[DFT (PBE)] monoclinic Ge2ScBiSeTe4 (#8) (remark: doubtful): electron effective mass m* = 0.25 m_e
[AM05] tetragonal MnLaSi(100) surface (#129), t_film = 8.0 Å: E_vac − EF = 2.47 eV [experiment: MnLaSi (P4/nmm): work function 3.2 eV]
[r2SCAN meta-GGA] tetragonal TaTiC2(110) surface (#123), t_film = 6.6 Å: surface energy per unit area = 1.68 J/m2
[DFT-LDA] monoclinic ordered W0.5Mo0.5Si2(100) surface (#12), t_film = 11.7 Å: E_vac − EF = 4.61 eV
[HSE06+D3(BJ)-ATM] Ba4HgCdSn2 (R-3m), (10-10) surface, 5.2 Å film: theoretical E_gap = 0.00 eV
[DFT (PBE)] GaAl3AsSb3 (R3m), (11-20) surface, 6.5 Å film: CBM depth below vacuum = 4.79 eV
[WC] full-Heusler SnCo2V: largest on-site spin moment = 1.038 μB
[DFT (PBE)] rhombohedral InAlSbBi(11-20) surface (#160), t_film = 9.2 Å: surface energy per unit area = 0.36 J/m2